Calculated properties

crystal & symmetry & case & functional & result & experiment \\
\hline
CdGa$_2$HfO$_6$ & P$\bar{3}$m1 & (11$\bar{2}$0) surface, 6.8 Å slab & SevenNet-0 (machine-learned potential) & surface energy γ 0.7 J m⁻² & - \\
triclinic CaGe$_2$O$_5$ & - & - & GGA-PBEsol & lattice parameter a 5.419 Å; b-axis length 5.553 Å; c-axis length 6.889 Å; mass per unit volume 4.836 g/cc; avg. NN distance r$_{NN}$ 1.844 Å; average distance d$_{avg}$ from Ca to the 8 nearest atoms 2.473 Å & c = 6.862 Å (powder X-ray diffraction, on the paper's own axes); CaGe2O5 (phase not stated): density 4.86 g/cm³ \\